First-principles data

Formula, Symmetry, Case, Functional, Remark, Result, measured
AgI, F-43m, -, DFT (PBEsol), without LO-TO splitting, highest optical phonon frequency at Γ 107 cm⁻¹, "AgI (P63mc): highest zone-centre phonon 112 cm⁻¹ (nanostructure, Raman scattering)"
Ca₂Al₃As₃, P4mm, -, SevenNet-0 (machine-learned potential), without LO-TO splitting, highest optical phonon frequency at Γ 265 cm⁻¹, -
rutile TiO2, P42/mnm, -1.2% biaxial strain in the (100) plane, Buckingham (force field), -, total energy per atom referenced to zero strain 2.872 meV per atom; half-trace of the in-plane stress tensor (compression negative) -3.820 GPa, -
ReRu, Pm3̄m, -, DFT (PBEsol), -, formation energy 0.58 eV per atom, -